Simulation summary

Within DFT-r2SCAN, cubic PdF2 (space group Fm-3m) is found to have a density of electronic states g(E) within roughly 0.2 eV on either side of the Fermi level of 1.873 states/eV per atom, a mean magnitude of the group velocity on the Fermi surface of 1.658 10⁵ m/s and a ΔE relative to the rutile structure of 244.8 meV/atom.
cubic LiZrIrSi (space group F-43m) was studied in DFT-PBEsol, where its elastic modulus C44 equals 103.9 GPa, its Hill-averaged Poisson ratio equals 0.297, its polycrystalline longitudinal sound velocity equals 5.532 km/s, its transverse sound velocity vt of the polycrystalline aggregate equals 2.974 km/s and its Debye temperature from elastic constants equals 404.8 K.
Within PET-OMat-S (machine-learned potential), SmAg2Zn (space group C2/c) is found to have an atomic volume of 21.1 Å³/atom.
Within DFT-PBEsol, orthorhombic Ni5Cu2Au2 (space group Immm) (-2% biaxial strain in the (001) plane) is found to have a unit-cell parameter a of 3.530 Å, a lattice parameter b of 7.574 Å, a cell parameter along the c axis of 7.993 Å, a density ρ of 12.65 g/cm³, a mean nearest-neighbour (NN) spacing of 2.479 Å and a shortest Ni–neighbor distance in the first coordination shell of 2.441 Å.
trigonal CaSbAsO6 (space group P312) was studied in DFT-HSE06, where its calculated minimum direct energy gap equals 5.360 eV and its orientationally averaged effective hole mass (harmonic average) equals 3.880 m₀.
rhombohedral GaBiSe2 (space group R-3m) was studied in DFT-PBEsol, where its calculated energy gap equals 0.00 eV.
Within MACE-MPA-0 (machine-learned potential), orthorhombic Sc5AsSe4 (space group Immm) is found to have a formation energy from the elements of -1.58 eV/atom.
Within rVV10, MnRe2O8 (space group P-3m1) (remark: not the ground state) is found to have a maximum atom-resolved spin moment of 4.148 Bohr magnetons.
Within rigid-ion Morse (force field), orthorhombic CaZnO2 (space group Pmmn) is found to have a lowest zone-center optical phonon frequency (negative if imaginary) of -143.1 cm-1.
Within LDA (VWN), tetragonal BaMnAs (space group P4/nmm) is found to have a density of electronic states g(E) within roughly 0.2 eV on either side of the Fermi level of 0.700 states/eV per atom, a DOS spin polarization near EF of -32.48 % and a maximum atom-resolved spin moment of 1.832 Bohr magnetons.
Within DFT-r2SCAN, monoclinic HfTiVTa2C5 (space group Pm) (+2.4% biaxial strain in the (001) plane) is found to have an atomic volume of 11.1 Å³/atom.
Ge3Si5 (space group Fmm2) was studied in PET-MAD-S 1.6 (machine-learned potential), where its formation energy from the elements equals 0.00 eV/atom.
Within rVV10, trigonal W2Pt2Se5Te3 (space group P3m1) is found to have a density of electronic states g(E) within roughly 0.4 eV on either side of the Fermi level of 0.456 states/eV per atom.
Within DFT-r2SCAN, tetragonal Hf3Pt4 (space group I4/mmm) is found to have a formation energy from the elements of -1.06 eV/atom.
cubic KNbO3 (-1% uniaxial strain along [001]) was studied in DFT-PBEsol, where its strong-absorption edge at α = 10 × 10⁴ cm⁻¹ equals 2.417 eV, its power reflection coefficient at 589 nm equals 23.89 %, its RI at 589 nm equals 2.912, its absorption index k at 589 nm equals 0.023 and its RI at 193 nm equals 1.781. Experiment gives unstrained KNbO3 (Amm2) a refractive index of 2.33 (at 633 nm).
Within WC, CuHg2AlTe4 (space group Pmn21) (remark: doubtful: the gap is so narrow that the bands may be crossed or inverted) is found to have a calculated energy gap of 0.04 eV.
Within DD-PBE0, triclinic C5H16N2O10P2 (space group P-1) (at 1 GPa) is found to have a calculated energy gap of 7.49 eV.
monoclinic Ge3Sn3Si2 (space group Cm) (+1% biaxial strain in the (001) plane) was studied in DFT-PBEsol, where its atomic volume equals 26.4 Å³/atom.
tetragonal CaTiO3 (+2.25% shear strain between [100] and [001]) was studied in DFT-HSE06, where its calculated minimum direct energy gap equals 3.825 eV, its energy relative to the unstrained structure equals 2.060 meV/atom and its shear stress equals 2.761 GPa. Measurements on unstrained CaTiO3 (orthorhombic perovskite, Pnma) find a smallest direct gap of 3.5 eV (Gamma-Gamma, approximate).
orthorhombic CsAuZnSe2 (space group Cmme) was studied in DFT-PBEsol, where its transverse sound velocity vt of the polycrystalline aggregate equals 1.215 km/s and its Debye temperature from elastic constants equals 133.3 K.
MnNb2O6 (space group P42/mnm) was studied in DFT-HSE06, where its atomic volume equals 11.7 Å³/atom. In the lab, MnNb2O6 (Pbcn) shows a volume of 11.73 Å³/atom (diffraction).
trigonal TiTaSTe3 (space group P3m1) was studied in DFT (LDA), where its density of electronic states g(E) within roughly 0.2 eV on either side of the Fermi level equals 0.666 states/eV per atom.
PdAu2AgIn2 (space group R3m) was studied in MS-B86bl (remark: doubtful: it includes the strain energy of another functional's geometry), where its formation energy from the elements equals -0.13 eV/atom.
cubic Li2ZnSi (space group F-43m) was studied in mTASK, where its orientationally averaged effective hole mass (harmonic average) equals 0.126 m₀.